First-principles data

With HISS, we obtain for Pt replacing Rh (Pt_Rh) in L12 NbRh3 (with 16.7% platinum) a D(E) averaged from about 0.4 eV below to about 0.4 eV above EF of 0.410 states/eV per atom.
With r²SCAN, we obtain for the (100) surface plane of silver copper tin selenide (Ag2CuSnSe4) (space group I-4, no. 82) (film 14.7 angstroms in thickness) a surface energy of 0.51 J/m^2.
Calculations on CaRhSiN (space group P4/nmm) with r2SCAN+D3(BJ) yield a D(E) averaged from about 0.2 eV below to about 0.2 eV above EF of 0.168 states/eV per atom.
Calculations on As replacing Fe (As_Fe) in rhombohedral bismuth ferrite (site fraction 1/8) with HSEsol yield a computed width of the largest electronic gap close to EF of 1.908 eV, a computed ε(lowest unoccupied) − ε(highest occupied) of 1.908 eV, a net μ_spin per cell of 5 μ_B and a highest spin magnetic moment among all atomic sites of 4.060 μ_B.
Calculations on the (100) surface of Pb5SSe4 (space group I4/m) (9.6 Å film) with HSE06 yield an E_vac − E_CBM of 3.38 eV.
Calculations on Ca2NiTe4O10Cl2 (space group P-1, no. 2) with PBEsol yield a highest spin magnetic moment among all atomic sites of 1.493 μ_B.
Calculations on the Ti-Co-Al compound TiCo5Al4 (space group P4/mmm, no. 123) with PBEsol yield a net magnetization of 0.03 Bohr magnetons per atom.
With HISS, we obtain for Rh replacing In (Rh_In) in delafossite silver indium oxide (space group R-3m, no. 166) (site fraction 1/7) a computed width of the largest electronic gap close to EF of 2.571 eV and a computed ε(lowest unoccupied) − ε(highest occupied) of 2.571 eV. Measurements on undoped AgInO2 (3-layer polytype, R-3m) find a band gap of 2.05 eV (powder, diffuse reflectance).
Calculations on the (010) surface plane of scandium sulfide (Sc5S6) (space group C2/m, no. 12) (film 5.4 angstroms in thickness) with PBEsol yield a D(E) averaged from about 0.2 eV below to about 0.2 eV above EF of 0.429 states/eV per atom.
With r²SCAN, we obtain for a neutral vacancy on the Zr sublattice (V_Zr) (next to 3 C and 3 N) in Zr3CN (space group R3m, no. 160) (35 atoms/cell) (remark: doubtful: the average over energy may be far from the value at the Fermi level itself, and can even change the other way) a D(E) averaged from about 0.4 eV below to about 0.4 eV above EF of 0.531 states/eV per atom.
With rev-vdW-DF2, we obtain for the (001) surface plane of iron arsenide (FeAs4) (space group C2/m, no. 12) (film 13.9 angstroms in thickness) a D(E) averaged from about 0.2 eV below to about 0.2 eV above EF of 0.418 states/eV per atom.
With HSE06, we obtain for ordered Mg0.5Zn0.5Sc2Se4 (space group F-43m, no. 216) (remark: doubtful: it includes the strain energy of another functional's geometry) an energy relative to the composition-weighted average of MgSc2Se4 and ZnSc2Se4 in their Fd-3m forms of 1.313 meV per atom.
Calculations on Hg substituting for Zn in Mg3Pt4Zn (space group C2/m) (1 in 4) with rev-vdW-DF2 (remark: doubtful: it includes the strain energy of another functional's geometry) yield a substitution energy E_sub of 1.29 eV.
With PBEsol, we obtain for the V-Cr-W compound V8CrW3 (space group C2/m, no. 12) an average distance d_avg from Cr to the 14 nearest atoms of 2.780 angstrom and an average distance d_avg from W to the 14 nearest atoms of 2.788 angstrom.
With BLYP, we obtain for triiron aluminide (space group P63/mmc, no. 194) a net magnetization of 1.63 Bohr magnetons per atom. In experiments on Fe3Al (Fm-3m), the saturation moment per atom is 1.3 μB.
With PBEsol, we obtain for the (100) surface plane of Ca-Mg-La compound CaMg5La2 (space group I4/mmm, no. 139) (film 9.9 angstroms in thickness) (remark: doubtful: the cells may differ in a second way, such as a distortion that only some of them made, so their differences needn't come from the stated change) a surface energy of 0.77 J/m^2.
With LDA, we obtain for As replacing Se (As_Se) (next to 1 Mn and 2 P) in MnPSe4 (space group C2/m, no. 12) (site fraction 1/24) a D(E) averaged from about 0.4 eV below to about 0.4 eV above EF of 0.363 states/eV per atom, a spin polarisation near the Fermi level of -2.44 %, a net μ_spin per cell of 13.77 μ_B and a highest spin magnetic moment among all atomic sites of 3.127 μ_B.
With r²SCAN, we obtain for the Sr-Pd-In compound SrPdIn4 (space group Cmcm, no. 63) a formation energy from the elements of -0.55 eV per atom.
Calculations on F replacing O (F_O) in strontium copper oxide (SrCu7O12) (space group Im-3, no. 204) (site fraction 1/24) with r²SCAN yield a D(E) averaged from about 0.4 eV below to about 0.4 eV above EF of 0.396 states/eV per atom.
With SCAN+rVV10, we obtain for the (110) surface plane of Au-Al compound Au4Al3 (space group I4/mmm, no. 139) (film 4.9 angstroms in thickness) (remark: doubtful: it includes the strain energy of another functional's geometry) a surface energy of 0.96 J/m^2.
Calculations on the (010) surface of Ti4FeNi (space group Cmmm) (14.3 Å film) with HSE06 (remark: doubtful) yield an E_vac − EF of 4.04 eV.
With HSE06, we obtain for the (11-20) surface plane of rubidium tin indium chloride (RbSnInCl6) (space group P312, no. 149) (film 3.5 angstroms in thickness) an ionization potential of 7.48 eV.
Calculations on the (100) surface plane of Sc-Au-Ag compound ScAuAg (space group P4/nmm, no. 129) (film 7.0 angstroms in thickness) with HSE06 yield a D(E) averaged from about 0.2 eV below to about 0.2 eV above EF of 0.414 states/eV per atom.
With r2SCAN+rVV10, we obtain for Cd substituting for Cu in YCu2O4 (space group C2/c) (1 in 8) a D(E) averaged from about 0.4 eV below to about 0.4 eV above EF of 0.125 states/eV per atom, a spin polarisation near the Fermi level of 53.48 %, a net μ_spin per cell of 2.999 μ_B and a highest spin magnetic moment among all atomic sites of 0.576 μ_B.
With r2SCAN-L, we obtain for a neutral vacancy on the Cr sublattice (V_Cr) in trirutile Cr2WO6 (36 atoms/cell) (remark: not the ground state) a net μ_spin per cell of 18 μ_B and a highest spin magnetic moment among all atomic sites of 2.645 μ_B.
Calculations on the (010) surface plane of Co-Pt-Ni compound CoPt3Ni2 (space group Cmmm, no. 65) (film 5.7 angstroms in thickness) with PBEsol yield a surface energy of 2.57 J/m^2.
Calculations on a neutral vacancy on the Ta sublattice (V_Ta) (site 3 of 3) in Ta3MoAs3P (space group Cm, no. 8) (24 atoms/cell) with HISS yield a D(E) averaged from about 0.4 eV below to about 0.4 eV above EF of 0.262 states/eV per atom.
Calculations on a two-dimensional (2D) nanosheet of LiAlP2S6 (space group C2/c, no. 15) (1 layer thick) with rev-vdW-DF2 yield a cleaving energy of 0.26 J/m^2.
With PBEsol, we obtain for the (110) surface plane of Co-Ag-Al compound Co2AgAl3 (space group P4/mmm, no. 123) (film 4.0 angstroms in thickness) a net magnetization of 0.21 Bohr magnetons per atom.
With PBEsol, we obtain for ordered Ba0.5Sr0.25Ca0.25Se0.75S0.25 (space group P1, no. 1) an average electron effective mass of 0.39 m0.
Calculations on lanthanum bismuth oxide (La2BiO5) (space group C2, no. 5) with r2SCAN+D3(BJ)-ATM yield a computed width of the largest electronic gap close to EF of 1.300 eV and a computed ε(lowest unoccupied) − ε(highest occupied) of 1.300 eV.
Calculations on the (100) surface of BaRhIrSn2 (space group P4/nmm) (4.6 Å film) with vdW-DF-cx yield a D(E) averaged from about 0.2 eV below to about 0.2 eV above EF of 0.579 states/eV per atom.